Simulation summary

[EAM (force field)] Co1 Pt1 (P-3m1): volume per atom = 13.0 Å³ per atom [experimental value: Co1 Pt1 (P4/mmm): volume = 13.34 Å³/atom (diffraction)]
[PET-OMat-S (machine-learned potential)] YOs2Si2 (I4/mmm): volume per atom = 16.9 Å³ per atom